First-principles data

Crystal; Space group; Case; Theory; Remark; Highest-frequency Γ mode without LO–TO splitting [cm⁻¹]; experimental value
Ta4Mo5; P-3m1; -; PBEsol; without LO-TO splitting; 239; -
rhombohedral Sb; R-3m; applied [1-100]–[0001] shear of +3.38%; PBEsol; without LO-TO splitting; 140; unstrained Sb (R-3m): highest zone-centre phonon 155.8 cm⁻¹ (single crystal, 7 K, femtosecond pump-probe reflectivity)
ZrMo2O8; Pmn2_1; under uniaxial strain of +2% in the [001] direction; r2SCAN; without LO-TO splitting; 1013; -
Sr2AuCu; Amm2; -; PBEsol; without LO-TO splitting; 142; -
CoPd3; P4/mmm; biaxial ε∥ = -2%, (001) plane; SOGGA; without LO-TO splitting; 263; -
BaAg2Br8; I422; [110] axis strained by +2%, remaining dimensions unchanged; PBEsol; without LO-TO splitting; 215; -
RbH; Pm-3m; -; r2SCAN; without LO-TO splitting; 400; -
Ag2Si; Immm; -; r2SCAN; without LO-TO splitting; 157; -
Hf3SSe2Te3; P3m1; biaxial ε∥ = -4.5%, (0001) plane; r2SCAN+D3(BJ); without LO-TO splitting; 313; -
TiNi4Cu; F-43m; -; SevenNet-0 (machine-learned potential); without LO-TO splitting; 422; -
ordered Si0.5Ge0.5; Amm2; -; LDA; without LO-TO splitting; 481; Si0.5Ge0.5 (diamond-type random alloy, Fd-3m): highest zone-centre phonon 490 cm⁻¹ (film, 300 K, Raman scattering)
HgZn3SeTe3; R3m; P = 3 GPa; vdW-DF2; without LO-TO splitting; 204; -
InAl2GaBAs5; Cm; +3% biaxial strain in the (001) plane; HSE06; without LO-TO splitting; 591; -
Au2AgZn; P4/mmm; P = 6 GPa; HSE06; without LO-TO splitting; 184; -
CsAcSe2; P63/mmc; +0.8% biaxial strain in the (11-20) plane; r2SCAN; without LO-TO splitting; 167; -
LaPd4Zn; Cmmm; -3% biaxial strain in the (100) plane; r2SCAN; without LO-TO splitting; 264; -
NiCu3Al2; P-3m1; -; HSE06; without LO-TO splitting; 298; -
W3SiGe5; C2; -; PET-MAD-S 1.6 (machine-learned potential); without LO-TO splitting; 354; -
CdSe; P3_121; -; SOGGA; without LO-TO splitting; 204; -
YN; P63/mmc; +3% shear strain between [1-100] and [11-20]; PBEsol; without LO-TO splitting; 438; -
Hf3S5Se; R3; -; rVV10; without LO-TO splitting; 312; -
Ge3O4; Pbam; -; r2SCAN; without LO-TO splitting; 699; -
InGa3AsSb3; Cm; P = 1.5 GPa; r2SCAN; without LO-TO splitting; 183; -
Sc3ZnAl2; P4/mmm; -; MACE-MPA-0 (machine-learned potential); without LO-TO splitting; 278; -